* rhombohedral perovskite potassium metaniobate, +3% uniaxial deformation along [112̄0]: DD-r2SCANH computed smallest valence-to-conduction band gap at the same k-point 5.191 eV
* In₂SnTe₅ (space group #1): DFT-HSE06 computed smallest valence-to-conduction band gap at the same k-point 1.350 eV
* cubic antiperovskite Mg₃NSb: DFT-HSE06 computed smallest valence-to-conduction band gap at the same k-point 1.562 eV; vs observed: Mg3NSb (Pm-3m): smallest direct gap = 1.3 eV (film, 295 K, optical absorption onset)
* BaAs₃ (space group #12), +0.8% (001) biaxial strain: DFT-HSE06 (remark: doubtful) computed smallest valence-to-conduction band gap at the same k-point 0.228 eV
* AlBP₂ (space group #156), uniaxial strain ∥ [11̄00]: +1.5%, transverse dimensions constant: DFT-HSE06 computed smallest valence-to-conduction band gap at the same k-point 1.959 eV
* Na2ThAs2 (space group P-3m1): DD-r2SCANH computed smallest valence-to-conduction band gap at the same k-point 2.426 eV
* RbLiGeF₆ (space group #149), [0001], [11̄00] shear strain component = +3.6%: DFT-PBEsol computed smallest valence-to-conduction band gap at the same k-point 6.289 eV
* B2NP (space group P-4m2), +1.5% biaxial strain in the (110) plane: RS-DDH computed smallest valence-to-conduction band gap at the same k-point 2.087 eV
* SnGe3S4 (space group Pm), +2.4% biaxial strain in the (001) plane: GW (G0W0 from HSE06) computed smallest valence-to-conduction band gap at the same k-point 2.094 eV; vs observed: Ge0.75Sn0.25S (Pnma): smallest direct gap = 1.43 eV (nanostructure, diffuse reflectance)
* CsBiS2 (space group R3m), on the lattice of TlBiS2: DD-r2SCANH computed smallest valence-to-conduction band gap at the same k-point 2.260 eV; vs observed: unstrained CsBiS2 (β, CsSbS2 type, P21/c): band gap = 1.43 eV
* CsNa4CuO2Se (space group P4/mmm): DFT-HSE06 computed smallest valence-to-conduction band gap at the same k-point 2.177 eV
* Na₃AsSe₄ (space group #217): ωB97X computed smallest valence-to-conduction band gap at the same k-point 6.305 eV
* In₅P₃Sb₂ (space group #119): DFT-r2SCAN computed smallest valence-to-conduction band gap at the same k-point 0.221 eV
* KZrPO₅ (space group #15), keeping the AgZrPO₅ lattice: DFT-HSE06 computed smallest valence-to-conduction band gap at the same k-point 5.711 eV
* Sc₂AlN₃ (space group #164): DFT-PBEsol computed smallest valence-to-conduction band gap at the same k-point 1.773 eV
* Cu₂ZnSnS₃Se (space group #1), +2% uniaxial deformation along [010]: GW (G0W0 from HSE06) computed smallest valence-to-conduction band gap at the same k-point 0.988 eV